DFT results

When Na$_2$Se$_5$ (space group C2/m, No. 12) (fixed Na$_2$Te$_5$ cell) is calculated with r2SCAN (remark: without LO-TO splitting), the highest zone-center phonon is 262 cm⁻¹. When Mg2GeO4 (space group Imma) (+2% uniaxial strain along [001], other dimensions held) is calculated with HSE06 (remark: without LO-TO splitting), the highest zone-center phonon is 800 cm⁻¹. In the lab, unstrained Mg2GeO4 (Fd-3m) shows a highest zone-centre phonon of 777 cm⁻¹ (powder, Raman).